1. scheelite ZrGeO4: r²SCAN (remark: doubtful) lattice constant c 10.59 angstrom; vs expt.: a = 4.866, c = 10.55 Å (diffraction)
2. K2HgTe in #225: DSH calculated E_g^dir 2.651 eV